Simulation summary

Task: estimate the revTPSS result for CaPdSi (space group P2_1/c, no. 14).
Answer: magnetic moment 0.00 μB per atom

Task: estimate the r2SCAN result for RbLiMoO4 (space group Cc, no. 9).
Answer: magnetic moment 0.00 μB per atom

Task: estimate the r2SCAN+U result for Ba2MnO3 (space group C2/c).
Answer: magnetic moment 0.00 μB per atom

Task: estimate the r2SCAN result for ScTi3N4 (space group C2/m).
Answer: magnetic moment 0.00 μB per atom

Q: What does r2SCAN give for NaCuHfSe3 (space group Pnma, no. 62)?
A: The magnetic moment is 0.00 μB per atom.

Q: What does r2SCAN give for ZrTiAs2 (space group P63mc)?
A: The magnetic moment is 0.00 μB per atom.

Q: What does r2SCAN give for In2(CN2)3 (space group R-3c, no. 167)?
A: The magnetic moment is 0.00 μB per atom.

As measured, Co2MnGa (Fm-3m) has a saturation moment per atom of 1.01 μB (cubic Heusler).
Q: What does r2SCAN give for Heusler Co2MnGa?
A: The magnetic moment is 1.10 μB per atom.

Q: What does r2SCAN give for Ba2InRuO6 (space group P-3m1, no. 164)?
A: The magnetic moment is 0.00 μB per atom.

Q: What does r2SCAN give for Th2Tl (space group I4/mcm)?
A: The magnetic moment is 0.00 μB per atom.

Task: estimate the r2SCAN result for ScNi6As4 (space group P-6m2).
Answer: magnetic moment 0.00 μB per atom

Task: estimate the r2SCAN result for PbCeN (space group P4/nmm).
Answer: magnetic moment 0.00 μB per atom

Experimentally, SmFeSi (P4/nmm) has a saturation moment per atom of 0.1 μB (PbFCl type).
Task: estimate the r2SCAN result for SmFeSi (space group P4/nmm, no. 129) (remark: 4f moments left out).
Answer: magnetic moment 0.00 μB per atom

Q: What does r2SCAN give for Zn3AlAsS3 (space group R3m, no. 160)?
A: The magnetic moment is 0.00 μB per atom.

Task: estimate the PBEsol result for LaPdAs (space group P6_3/mmc, no. 194).
Answer: magnetic moment 0.00 μB per atom

Q: What does r2SCAN+rVV10 give for Cu9Se8 (space group R3m, no. 160)?
A: The magnetic moment is 0.00 μB per atom.

Task: estimate the r2SCAN result for Hf3SnO8 (space group P2, no. 3).
Answer: magnetic moment 0.00 μB per atom

Q: What does r2SCAN give for Ag7Mg(P2O7)4 (space group C2, no. 5) (remark: the magnetic order is undecided)?
A: The magnetic moment is 0.02 μB per atom.

Q: What does r2SCANh give for CrSi (space group P213) (remark: the magnetic order is undecided)?
A: The magnetic moment is 0.27 μB per atom.

Task: estimate the r2SCAN+rVV10 result for CuC6O2NH4 (space group Fdd2, no. 43).
Answer: magnetic moment 0.00 μB per atom

As measured, CePdGa6 (P4/mmm) has a saturation moment per atom of 0.1375 μB (layered tetragonal, single crystal, in a saturating field, 2 K, SQUID magnetization).
Task: estimate the r2SCAN result for CePdGa6 (space group P4/mmm) (remark: the magnetic order is undecided).
Answer: magnetic moment 0.13 μB per atom

Task: estimate the r2SCAN result for ScZr2NbC4 (space group R-3m, no. 166).
Answer: magnetic moment 0.00 μB per atom

Q: What does HSE06 give for CuMg2AlSe4 (space group I-42m, no. 121)?
A: The magnetic moment is 0.00 μB per atom.

Task: estimate the HSE06+D3 result for SrGeTeO6 (space group P312, no. 149).
Answer: magnetic moment 0.00 μB per atom

Q: What does r2SCAN give for TiNbAs (space group Pnma, no. 62)?
A: The magnetic moment is 0.00 μB per atom.

Task: estimate the r2SCAN result for TbAuGa2 (space group Cmcm, no. 63) (remark: 4f moments left out).
Answer: magnetic moment 0.00 μB per atom

Q: What does r2SCAN give for monoclinic tridymite (SiO2) (space group Cc, no. 9)?
A: The magnetic moment is 0.00 μB per atom.

Task: estimate the r2SCAN result for ScHf3N (space group Pm-3m, no. 221).
Answer: magnetic moment 0.00 μB per atom

Q: What does r2SCAN+rVV10 give for CaSn2As2 (space group R-3m, no. 166)?
A: The magnetic moment is 0.00 μB per atom.

Q: What does r2SCAN give for BiGaO2 (space group P63/mmc)?
A: The magnetic moment is 0.00 μB per atom.

Q: What does HSEsol give for BaMg8Hg16Cd7S32 (space group I-42m)?
A: The magnetic moment is 0.00 μB per atom.

Task: estimate the r2SCAN+rVV10 result for Rh3InSnSe2 (space group R-3m, no. 166).
Answer: magnetic moment 0.00 μB per atom